orthorhombic barium diiodide [Pnma] by r2SCANh → volume 43 Å³/atom; vs expt.: volume 42.18 Å³/atom (diffraction)
caesium tin iodide [Pnma] by BEEF-vdW (remark: it relaxed far from the starting structure) → lattice constant a 9.043 angstrom, cell length b 12.665 angstrom, c-axis length 8.751 angstrom; vs expt.: a = 10.35, b = 4.763, c = 17.684 Å (300 K, X-ray diffraction, on the paper's own axes)
alpha-vanadia, using the r2SCAN-rVV10 relaxed structure by r2SCANh → computed min. direct gap 3.26 eV; vs expt.: smallest direct gap 2.3 eV (powder, diffuse reflectance)
orthorhombic antimony(III) selenide by r2SCAN+D3 → static relative permittivity 72; vs expt.: static permittivity 110 (298 K, approximate, 10-16.5 GHz)
lutetium nickel borocarbide [I4/mmm] by vdW-DF-cx → volume 10 Å³/atom
orthorhombic silver(I) sulfate by PBEsol → E_f -0.9 eV atom⁻¹; vs expt.: formation enthalpy -715 kJ/mol (orthorhombic, 298 K)
calcite-type cobaltous carbonate by BEEF-vdW, Reuss's bound, as under hydrostatic pressure → bulk modulus B0 100 GPa; vs expt.: bulk modulus 125 GPa
rhodium triantimonide [Im3̄] by optB88-vdW → rigidity modulus μ of the isotropic aggregate 51.4 GPa, isotropic modulus of elasticity E 129 GPa, Poisson's ratio of a randomly oriented polycrystal 0.254, elastic modulus C11 172 GPa, elastic modulus C12 45.5 GPa, elastic modulus C13 45.5 GPa
wurtzite-derived zinc silicon nitride by optB86b-vdW → E_f -0.9 eV atom⁻¹
KP₃Si₂ [C2/c] by PBEsol → lattice constant a 10.107 angstrom, cell length b 10.106 angstrom, c-axis length 21.040 angstrom, lattice parameter β 96.89 deg
portlandite hydrated lime by PBE0 (remark: the highest of several in any direction) → zone-centre longitudinal optic mode frequency 3883 cm⁻¹
Nb₂O₁₅Pb₂Se₄ [C2/c] by r2SCAN+D3 → lattice constant a 26.584 angstrom, cell length b 6.996 angstrom, c-axis length 7.663 angstrom, lattice parameter β 94.30 deg